Calculated properties

We ran HSE06 on orthorhombic GeI2 [#62] and found that its calculated VBM–CBM gap is 2.36 eV. Experimentally, GeI2 (P-3m1) has a band gap of 2.59 eV (optical measurement).
We ran r2SCAN+rVV10 on cubic Cs2PbGeI6 [#225] and found that its calculated VBM–CBM gap is 1.02 eV.
We ran HSE06 on trigonal rubidium zirconium fluoride Rb2ZrF6 [#164] and found that its calculated VBM–CBM gap is 9.12 eV.
We ran HSE06 on monoclinic CsAsSe2 [#12] and found that its calculated VBM–CBM gap is 2.21 eV.